DFT results

Mg2ZnO3 (P-3m1) | r2SCAN+rVV10 | bulk modulus: 178 GPa
cubic intermetallic CsK2 (Fd-3m) | r2SCAN+rVV10 | volume: 89.6 Å³ per atom; vs experiment: CsK2 (P63/mmc): volume = 87.50 Å³/atom (diffraction)
monoclinic intermetallic BaAu2Zn3(100) surface (C2/m) | r²SCAN | work function: 3.12 eV
tetragonal intermetallic Y3Pd2Au3(110) surface (P4/mmm) | r²SCAN | work function: 3.50 eV
tetragonal SnCeOS2 (P4/nmm) | r²SCAN | volume: 20.6 Å³ per atom
trigonal manganese iron silicide MnFeSi (P3m1) | r²SCAN | density: 7.22 g/cm³ | energy above competing phases: 135 meV/atom | cohesive energy: 4.40 eV/atom | states at Fermi level: 0.32 per eV per atom
monoclinic intermetallic Ca2Pt2Ga (C2/c) | r2SCAN+rVV10 | density: 8.62 g/cm³ | energy above competing phases: -57 meV/atom | cohesive energy: 4.95 eV/atom | states at Fermi level: 0.29 per eV per atom
MoFe31Pd32 (I4/mmm) | r²SCAN | density: 9.88 g/cm³ | energy above competing phases: 19 meV/atom | cohesive energy: 4.50 eV/atom | states at Fermi level: 0.60 per eV per atom
monoclinic MoSb7As24Te48 (Cm) | r2SCAN+rVV10 | volume: 31.1 Å³ per atom
orthorhombic scandium titanium oxide Sc2TiO5(023) surface (Cmc21) | r²SCAN | surface energy: 1.05 J/m²
tetragonal La4BrCl3 (I4/mmm) | r2SCAN+rVV10 | density: 6.05 g/cm³ | cohesive energy: 4.55 eV/atom | states at Fermi level: 0.657 per eV per atom
wurtzstannite HgCu2GeS4 | r2SCAN+rVV10 | magnetic moment: 0.00 μB per atom